Simulation summary

AuCuAl2O4 [P-6m2] | SevenNet-l3i5 (machine-learned potential) (remark: without LO-TO splitting) | highest-frequency Γ mode without LO–TO splitting: 706 cm^-1
Sr2HfZrO6 (strontium hafnium zirconium oxide) [Amm2] | MACE-MPA-0 (machine-learned potential) (remark: without LO-TO splitting) | highest-frequency Γ mode without LO–TO splitting: 783 cm^-1
Mg3SSe2 [I-4m2] | revPBE+D3(BJ) (remark: without LO-TO splitting) | highest-frequency Γ mode without LO–TO splitting: 366 cm^-1
PtCo3SnS2 (platinum cobalt tin sulfide) [R-3m] | PET-OMat-S (machine-learned potential) (remark: without LO-TO splitting) | highest-frequency Γ mode without LO–TO splitting: 414 cm^-1
PtCo2Ge6 (platinum cobalt germanide) [Immm] | PET-OMat-S (machine-learned potential) (remark: without LO-TO splitting) | highest-frequency Γ mode without LO–TO splitting: 235 cm^-1
cubic BaZrO3, at 9 GPa | rigid-ion Morse (force field) (remark: without LO-TO splitting) | highest-frequency Γ mode without LO–TO splitting: 905 cm^-1 [observed: BaZrO3 (cubic perovskite, Pm-3m) at ambient pressure: highest zone-centre phonon = 516 cm⁻¹ (single crystal, infrared reflectivity with Kramers-Kronig analysis)]
InGaBP3 [P3m1] | PET-OMAD-S (machine-learned potential) (remark: without LO-TO splitting) | highest-frequency Γ mode without LO–TO splitting: 705 cm^-1
Pd3Au2CuSn2 intermetallic [Pmm2] | MACE-MPA-0 (machine-learned potential) (remark: without LO-TO splitting) | highest-frequency Γ mode without LO–TO splitting: 158 cm^-1
VSnS4, sheet | CHGNet 0.3.0 (machine-learned potential) (remark: without LO-TO splitting) | highest-frequency Γ mode without LO–TO splitting: 270 cm^-1
ordered Na0.5Li0.5Se [P63/mmc] | DFT (LDA) (remark: without LO-TO splitting) | highest-frequency Γ mode without LO–TO splitting: 260 cm^-1
willemite-II Si3N4, +1% uniaxial strain along [111] | DFT (PBEsol) (remark: without LO-TO splitting) | highest-frequency Γ mode without LO–TO splitting: 915 cm^-1 [observed: unstrained Si3N4 (beta, P63/m): highest zone-centre phonon = 1045 cm⁻¹ (ceramic, 300 K, micro-Raman)]
LiNbO3 [C2/m] | PET-OMat-S+D3(BJ) (machine-learned potential) (remark: without LO-TO splitting) | highest-frequency Γ mode without LO–TO splitting: 737 cm^-1 [observed: LiNbO3 (R-3): highest zone-centre phonon = 738 cm⁻¹ (powder, Raman scattering)]